First-principles data

Crystal & Symmetry & System & Functional & Remark & Result & observed \\
\hline
HfWO4 & #7 & - & PET-OMat-S (machine-learned potential) & - & cell volume per atom 12 Å^3/atom & - \\
SrHfO3 & #194 & - & AM05 & - & directional harmonic mean hole mass ⟨1/mh*⟩⁻¹ 1.596 m₀ & - \\
orthorhombic NiGe & #62 & - & PET-OMat-S (machine-learned potential) & - & cell volume per atom 14 Å^3/atom & volume = 13.40 Å³/atom (diffraction) \\
B2CTe & #156 & - & DFT-LDA & - & E_form 0.9 eV/atom & - \\
α-Si3N4 & #159 & - & DFT-LDA & doubtful: it includes the strain energy of another functional's geometry & E_form -1.6 eV/atom & formation enthalpy = -828.7 kJ/mol (powder, 298.15 K, fluorine combustion calorimetry) \\
InCu7O4 & #10 & under uniaxial strain of +2% in the [001] direction, other dimensions fixed & DFT (PBEsol) & - & total energy per atom referenced to zero strain 2.161 meV/atom; σ (uniaxial, tension positive) 2.757 GPa & - \\
Cs2HfCl3Br3 & #160 & pressure: 3 GPa & r2SCAN meta-GGA & - & cell volume per atom 30 Å^3/atom & - \\
CuIn4GaS8 & #216 & biaxial ε∥ = +2%, (111) plane & DFT-LDA & - & D(E) averaged from about 0.4 eV below to about 0.4 eV above EF 0.078 states/eV per atom; total energy per atom referenced to zero strain 7.625 meV/atom; mean in-plane stress σ∥ (positive = tensile) 2.894 GPa & - \\
Ba2RuNbO6 & #123 & under uniaxial strain of +3% in the [110] direction, other dimensions fixed & DFT (PBEsol) & - & magnetic moment 0.1 Bohr magnetons per atom & - \\
KNbO3 & #221 & - & vdW-DF-C09 & doubtful: it includes the strain energy of another functional's geometry & E_form -2.8 eV/atom & KNbO3 (orthorhombic perovskite, Amm2): formation enthalpy = -1336 kJ/mol (powder, 298 K, oxide melt solution calorimetry with thermochemical cycle) \\
cubic perovskite SrCrO3 & Pm-3m & - & WC & - & largest local magnetic moment (spin contribution) 1.528 μB & SrCrO3 (tetragonal perovskite, P4/mmm): ordered moment = 0.8 μB (for Cr, minority tetragonal phase) \\
umangite (Cu3Se2) & - & under +2.25% shear between [001] and [110] & PET-OMat-S (machine-learned potential) & - & total energy per atom referenced to zero strain 0.772 meV/atom; shearing stress 0.621 GPa & - \\
Cd5ZnTe6 & #156 & biaxial ε∥ = +1.5%, (11-20) plane & DFT-LDA & - & lattice parameter a 4.514 Å; lattice constant c 22.51 Å; mass per unit volume 5.912 g/cm³; average distance from each atom to its closest neighbor 2.747 Å; smallest first-neighbour distance of zinc 2.634 Å; longest Zn–neighbour distance in the first coordination sphere 2.723 Å & - \\
Al3As2Sb & #119 & - & GW (G₀W₀@PBE) & - & calculated band gap 1.8 eV & - \\
RbBr2I & P4/mmm & - & HSE06 hybrid DFT & - & calculated minimum direct band gap 1.692 eV & - \\
IrNiSi & #216 & - & LDA (VWN) & - & calculated band gap 0.0 eV & - \\